Q: What does r2SCAN0 give for orthorhombic Zr₂LuYO₇ in Imma?
A: The calculated energy band gap is 5.13 eV.

Task: estimate the r2SCAN+D3(BJ) result for monoclinic HfSSe in C2/m (remark: doubtful).
Answer: conduction-band effective mass 0.50 m_e

Task: estimate the DFT (PBEsol) result for monoclinic Nb₂VTaO₁₀ in Cm (at p = 2.5 GPa) (remark: doubtful).
Answer: conduction-band effective mass 0.63 m_e

Q: What does DFT (PBEsol) give for macedonite (lead titanium oxide)?
A: The calculated Eg (direct) is 2.183 eV.

Task: estimate the r2SCAN meta-GGA result for tetragonal BiFeSr₂O₆ in I4/mmm.
Answer: maximum local spin moment 3.940 μ_B

Q: What does DFT (PBEsol) give for tetragonal NbTaNa₂O₆ in P4/mmm (-4.5% strain along [100], no Poisson relaxation)?
A: The mean NN distance is 2.085 angstrom, the shortest Nb–X distance (X in the first shell) is 1.884 angstrom and the d_max from Nb to its first coordination shell is 1.973 angstrom.

Task: estimate the DFT (PBE) result for orthorhombic In₃P₂As in C222 (uniaxially strained by +1.5% along [010]).
Answer: cell length a 6.003 angstrom, b 18.36 angstrom, cell length c 6.008 angstrom, ρ 4.828 g/cc, mean NN distance 2.604 angstrom and shortest In–X distance (X in the first shell) 2.591 angstrom

Task: estimate the DFT-LDA result for cubic cadmium(II) chloride (CdCl₂) in Fm3̄m.
Answer: calculated Eg (direct) 2.652 eV
Experiment gives CdCl2 (R-3m) a band gap of 6.4 eV (single crystal, near-normal-incidence reflectance).

Task: estimate the DFT (PBE) result for GeSb2S4 in I-4m2 (at 0.5 GPa).
Answer: cell length a 5.484 angstrom, cell length c 10.86 angstrom, ρ 4.519 g/cc, mean NN distance 2.712 angstrom, shortest S–X distance (X in the first shell) 2.698 angstrom and d_max from S to its first coordination shell 2.742 angstrom

Task: estimate the HSE06@PBE result for rhombohedral LaKO₂ in R3̄m.
Answer: calculated energy band gap 5.34 eV

Task: estimate the PET-OMAD-S (machine-learned potential) result for trigonal ordered Sn₀.₂₅Si₀.₇₅ in P3m1.
Answer: V/N 23.2 Å3/atom

Task: estimate the PET-MAD-S 1.6 (machine-learned potential) result for trigonal ordered W₀.₂₅Mo₀.₇₅N in P3̄m1 (uniaxially strained by -1% along [11̄00]).
Answer: strain-induced change in total energy 1.134 meV atom⁻¹ and tension-positive uniaxial stress -3.609 GPa

Task: estimate the PBE+D3(BJ) result for monoclinic AuLiI₄ in P2₁/c (+0.5% isotropic strain within the (001) plane).
Answer: d_max from Au to its first coordination shell 2.691 angstrom and relative change in the (001) interplanar spacing -0.448 %

Task: estimate the DFT (PBE) result for ErZn5 in P6/mmm (-0.5% uniaxial strain along [0001]) (remark: doubtful: the cells may be in different spin or electronic states, so their differences needn't come from the stated change).
Answer: total magnetic moment per atom 0.41 Bohr magnetons per atom

Task: estimate the DFT (PBEsol) result for cubic Cu₃CdO₄ in Pm3̄m.
Answer: ρ 7.402 g/cc, mean NN distance 2.175 angstrom, cell length a 4.350 angstrom and average of the 6 shortest interatomic distances from the Cu site 2.175 angstrom

Task: estimate the PET-OMat-S (machine-learned potential) result for trigonal Sn₂Ti₄CN in P3̄m1.
Answer: K0 132 GPa